Calculated properties

compound, symmetry, method, theoretical band gap [eV], lab value
CaLaNi10, P-4m2, r²SCAN, 0.0, -
LiBaSF, P4/nmm, an optimally tuned hybrid with spin-orbit coupling, 5.7, -
KNbF6, P-31c, HSE06, 7.8, -
Na2Fe3SbO8, P4_332, r2SCAN+U, 2.2, -
NaLiHgS2, P3m1, DD-RSH-CAM with spin-orbit coupling, 2.2, -
MgAlSiN3, P21, HSE06, 5.5, -
LiMn2Br2Cl4, P1, r2SCAN+rVV10, 0.3, -
AgCrOF5, Cm, HSE06, 2.1, -
Rb2LiScF6, Fm-3m, HSE06, 9.4, -
ScZr2TaO8, I-42m, HSE06, 5.6, -
LiCo3O4, P-3m1, r2SCAN+U, 1.5, -
BaPb2F6, P-6, PBE0, 6.1, -
Cs2CoO3, C2/m, HSE06, 2.9, -
chalcopyrite silver aluminum disulfide, -, HSE06, 3.2, "band gap 3.19 eV (single crystal, 300 K, thermoreflectance)"
NbRe, Fd-3m, r²SCAN, 0.0, "NbRe (phase not stated): band gap 0 eV (a metal, no gap)"
C2NSCl2F, P2_12_12_1, r2SCAN+D4, 4.0, -